Calculated properties

With r2SCAN meta-GGA, we obtain for trigonal V3FeAl2C2 (#156) (+2% biaxial strain in the (0001) plane) a magnetization M of 0.23 Bohr magnetons per atom. Calculations on rhombohedral Sr3Sb2O8 (#166) (-1% biaxial strain in the (0001) plane) with evGW@r²SCAN yield a calculated energy band gap of 5.73 eV. With r²SCAN+D3(BJ), we obtain for triclinic C10H8ClP3 (#2) a direction-averaged hole mass mh (harmonic mean) of 1.903 m₀. Calculations on C4N5S3 (P-1) (at 4 GPa) with HSE06+D3(BJ) yield a mean atomic volume of 11.6 Å³/atom. When C4N5S3 (P-1) at ambient pressure is measured, the volume is 14.26 Å³/atom (293 K, diffraction). Calculations on tetragonal Ba2SrTlO (#123) with MS-PBEl yield a calculated energy band gap of 0.00 eV. Calculations on tetragonal LaAu2ZnPb (#129) with MACE-MPA-0 (machine-learned potential) (remark: without LO-TO splitting) yield a highest phonon wavenumber at q = 0 (without LO–TO splitting) of 212 cm⁻¹. With PET-OMat-S (machine-learned potential), we obtain for tetragonal SrCu2Se4 (#88) a mean atomic volume of 25.5 Å³/atom. Calculations on tetragonal Y2SeO6 (#121) (-1% biaxial strain in the (110) plane) with HSE06 hybrid DFT yield a calculated minimum direct energy gap of 5.661 eV. Calculations on Ti3Co5 (P4/mmm) with GGA-PBEsol (remark: without LO-TO splitting) yield a highest phonon wavenumber at q = 0 (without LO–TO splitting) of 301 cm⁻¹. With r2SCAN meta-GGA, we obtain for hexagonal Mo2Ru3Ni3 (#187) an enthalpy of formation of -0.02 eV per atom. With GGA-PBEsol, we obtain for C38-type MnAlGe (-1% uniaxial strain along [100]) a unit-cell edge length c of 5.834 Å, a mass density of 5.966 g cm⁻³, an average distance from each atom to its closest neighbor of 2.499 Å, a distance from germanium to the closest atom in its first coordination shell of 2.489 Å, a maximum first-shell Ge–neighbour separation r_max of 2.718 Å and an avg. transverse strain εT of 0.357 %. In the lab, unstrained MnAlGe (Cu2Sb type, P4/nmm) shows c = 5.93 Å. In the lab, unstrained MnAlGe (tetragonal, P4/nmm) shows a density of 5.65 g/cm³. Calculations on Ag2Cu3CoSn2 (Pm) (at 6 GPa) with MS1 yield an average DOS within approximately ±0.2 eV of the Fermi level of 0.451 states/eV per atom. With PET-MAD-S 1.6+D3(BJ) (machine-learned potential), we obtain for monoclinic Ag2ZnSnSTe3 (#8) an enthalpy of formation of -0.30 eV per atom. With GGA-PBEsol, we obtain for Zr2VAl3 (R-3m) (spins ferromagnetic) a compression modulus of 127 GPa. With r2SCAN meta-GGA, we obtain for hexagonal HgZnSSe (#186) a mean atomic volume of 24.4 Å³/atom. Calculations on HfW4Se10 (P-3m1) with DFT-LDA yield an average DOS within approximately ±0.4 eV of the Fermi level of 0.445 states/eV per atom. With GGA-PBEsol, we obtain for a 2D sheet of Sn4Se3Te (+0.75% biaxial strain in its plane) an ionization energy of 4.18 eV. Calculations on rhombohedral AlFeO3 (#161) with PBEsol+SOC (remark: not the ground state) yield a calculated energy band gap of 0.18 eV. Calculations on tetragonal Hg2SSe (#141) with TM (remark: doubtful: it includes the strain energy of another functional's geometry) yield an enthalpy of formation of -0.07 eV per atom. With SCAN, we obtain for trigonal Ti2SnPtS8 (#156) (remark: doubtful: it includes the strain energy of another functional's geometry) an enthalpy of formation of -0.99 eV per atom. With r2SCAN meta-GGA, we obtain for hexagonal RbCoO2 (#194) a c13 of 62.27 GPa, a c33 of 258.4 GPa, a c44 of 60.81 GPa, a Poisson's ratio νH in the Hill approximation of 0.248, a vL (polycrystal) of 6.456 km/s and a polycrystalline shear wave velocity of 3.735 km/s. Calculations on monoclinic VMo2S4 (#12) (+1.2% uniaxial strain along [001]) with GGA-PBEsol yield an average DOS within approximately ±0.2 eV of the Fermi level of 0.547 states/eV per atom, an electron spin polarization in an energy window around EF of -10.10 %, a largest on-site spin moment of 1.276 Bohr magnetons, a total energy per atom referenced to zero strain of 1.185 meV per atom and a stress along the uniaxial loading direction (positive for tension) of 2.234 GPa. Calculations on trigonal BaZn2P2 (#164) with PET-OMAD-S (machine-learned potential) yield a c44 of 35.74 GPa, a Poisson's ratio νH in the Hill approximation of 0.237, a vL (polycrystal) of 4.752 km/s, a polycrystalline shear wave velocity of 2.791 km/s and a ΘD (elastic) of 331.6 K. With r2SCAN meta-GGA, we obtain for monoclinic TaNb3Pd2Si4 (#8) an enthalpy of formation of -0.68 eV per atom.